At the HSE06@PBE level, a film, in (001) orientation, of CaCl2 (calcium chloride) (about 10 Å thick, with magnesium in place of the outermost calcium) shows a CBM depth below vacuum of 2.13 eV. At the PBEsol level, rhombohedral InGaAl2Se6 in R3 shows a modulus of rigidity (Hill average) of 30.27 GPa, an E_VRH of 79.95 GPa, a maximum phonon frequency at Γ (simulation cell) of 295.9 cm^-1 and a mixing energy relative to InAlSe3 and GaAlSe3 in the R3c structure of 3.123 meV per atom. At the LDA level, Sb replacing Se in cubic ordered CaTe0.75Se0.25 in Pm-3m (1-in-4 replacement) (remark: doubtful: it includes the strain energy of another functional's geometry) shows a ΔE_sub of 2.90 eV. At the r2SCAN level, NaCl-type scandium monocarbide(001) (d_slab = 13.9 Å) shows an electronic density of states near the Fermi level (within about 0.2 eV) of 0.757 states/eV per atom. According to Stillinger-Weber (force field), Hg5SeTe4 in Cm has a minimum optical phonon frequency ω_min at the Γ point (imaginary modes negative) of 41.30 cm^-1. At the LDA level, rhombohedral InGaMgO4(11-20) in R3m (d_slab = 8.3 Å) shows a CBM depth below vacuum of 4.38 eV. According to LDA, a nanosheet of alpha-germanium monosulfide (3 ML) has a VBM depth below vacuum of 5.12 eV. In experiments on GeS (orthorhombic layered, Pnma), the ionisation energy is 5.74 eV (XPS). At the HSE06@PBE level, trigonal ordered Ga0.5Al0.5As(11-20) in P3m1 (d_slab = 4.0 Å) shows a VBM depth below vacuum of 6.03 eV.